DFT results

InGa2AlAs4 [Pmm2]; r²SCAN+SOC (remark: doubtful: it includes the strain energy of another functional's geometry); energy of formation: -0.47 eV/atom
Li2GeF6 (lithium hexafluorogermanate) [P-31m]; LDA (remark: doubtful: it includes the strain energy of another functional's geometry); energy of formation: -2.95 eV/atom
Cu2O2Pb [C2/c]; r2SCAN; volume: 15.0 Å³/atom; vs measured: volume = 15.08 Å³/atom (diffraction)
GeScSe3 [R-3]; rVV10; bulk modulus: 33 GPa
HZnOF [Pnma]; PBEsol; energy of formation: -1.65 eV/atom
Ba2SSeTe2 [P1]; vdW-DF; volume: 39.5 Å³/atom
Cs4RbCuO2Te [P4/mmm], +3.38% shear strain between [110] and [001]; SevenNet-0 (machine-learned potential) (remark: without LO-TO splitting); top optical phonon: 617 cm-1
SnGe [Cmc21]; TM; density of states within about 0.2 eV of the Fermi level: 0.512 states/eV per atom; mean Fermi velocity: 8.449 10⁵ m/s
BaFLaS2 [P4/nmm], +0.5% biaxial strain in the (100) plane; revPBE0; lowest optical phonon at the zone centre (negative if imaginary): 18.01 cm⁻¹
K2SnHfSe4 [P2/m]; r²SCAN+SOC; volume: 28.2 Å³/atom
AlCd2NaSSe3 [Cm]; MACE-MPA-0+D3(BJ) (machine-learned potential); shear modulus (Hill average): 8.83 GPa; Young's modulus (Hill average): 24.35 GPa; Poisson's ratio (Hill average): 0.379; longitudinal speed of sound in a polycrystal: 3.246 km/s; transverse speed of sound in a polycrystal: 1.431 km/s; elastic Debye temperature: 162.0 K
LuPPt [Amm2]; HSE12s; density of states within about 0.4 eV of the Fermi level: 0.290 states/eV per atom
half-Heusler IrSbTi; AK13; hole mass (harmonic mean over directions): 0.566 m_e
MnRhSnTi [F-43m], on the lattice of TiMnRhGe; PBEsol; largest spin moment on one atom: 0.000 μB
CGe8Si [Imm2], -3.6% biaxial strain in the (001) plane; PBEsol (remark: without LO-TO splitting); top optical phonon: 517 cm-1
BeCdTe4Zn2 [P-4m2]; PET-OMat-S (machine-learned potential); shear modulus (Hill average): 21.78 GPa; Young's modulus (Hill average): 55.95 GPa; elastic constant C11: 76.15 GPa; elastic constant C12: 18.65 GPa; elastic constant C13: 33.72 GPa; elastic constant C33: 64.85 GPa
BaCo2Si2 [I4/mmm]; PBEsol; elastic constant C33: 80.84 GPa; elastic constant C44: 62.32 GPa; Poisson's ratio (Hill average): 0.230; longitudinal speed of sound in a polycrystal: 5.036 km/s; transverse speed of sound in a polycrystal: 2.984 km/s; elastic Debye temperature: 375.9 K
Ge4SiSn [Imm2], at 3 GPa; QSGW; theoretical smallest direct gap: 0.868 eV
TiMo3S2Se6 [P3m1], -4.5% biaxial strain in the (0001) plane; r²SCAN+D3(BJ); density of states within about 0.4 eV of the Fermi level: 0.191 states/eV per atom; energy relative to the unstrained cell: 61.91 meV/atom; mean in-plane stress, positive in tension: -11.37 GPa
BeMgSi2As4 [I-42m]; r²SCAN0; volume: 20.7 Å³/atom
PbSb2S4 [R-3m]; rev-vdW-DF2; energy of formation: -0.43 eV/atom
IrMoO6Ru [P3m1], +1% biaxial strain in the (0001) plane, other dimensions held; PET-OMat-S (machine-learned potential); lowest optical phonon at the zone centre (negative if imaginary): 142.5 cm⁻¹
In2Se (indium(I) selenide) [Cmcm], on the lattice of In2Te; PBEsol (remark: without LO-TO splitting); top optical phonon: 99 cm-1
Mo6Mn4CoPd [I4/mmm]; PET-OMat-S (machine-learned potential); energy of formation: 0.14 eV/atom